Lattice constant a: theory against experiment

CaCrF4 (I4/mcm). In the lab it is 5.45 Å (KBrF4 type). Calculations give 5.427 Å with r2SCAN meta-GGA.

LaTiGe3 (P63/mmc). In the lab it is 6.3 Å (powder X-ray diffraction). Calculations give 6.298 Å with r2SCAN meta-GGA, 6.342 Å with DFT (PBE) and 6.258 Å with DFT (PBEsol).

Ba2LaNbO6 (Fm-3m). In the lab it is 8.592 Å (cubic). Calculations give 8.637 Å with DFT (PBEsol) and 8.746 Å with DFT (PBE).

LiNbO3-type ZnPbO3. In the lab it is 5.416 Å (powder, synchrotron X-ray diffraction). Calculations give 5.411 Å with HSE06 hybrid DFT, 5.429 Å with r2SCAN meta-GGA and 5.433 Å with DFT (PBEsol).